First-principles data

Crystal, Space group, Theory, Cell volume per atom [Å^3/atom], experiment
Ti2PtC, No. 194, r²SCAN, 13.1, -
KAg(CN)2, No. 148, r²SCAN, 22.6, KAg(CN)2 (P-31c): volume = 23.02 Å³/atom (diffraction)
Rb2Cd(CO3)2, No. 166, r²SCAN, 14.3, -
NaAg3S2, No. 166, r²SCAN, 21.3, NaAg3S2 (Fd-3m): volume = 19.66 Å³/atom (diffraction)
TiCoAuIn, No. 129, r²SCAN, 16.1, -
Ta3C2, No. 166, GGA-PBE, 12.9, -
LuScBr3Cl3, No. 146, GGA-PBE, 35.3, -
Nb3Se2I4, Cc, r²SCAN+rVV10, 28.7, -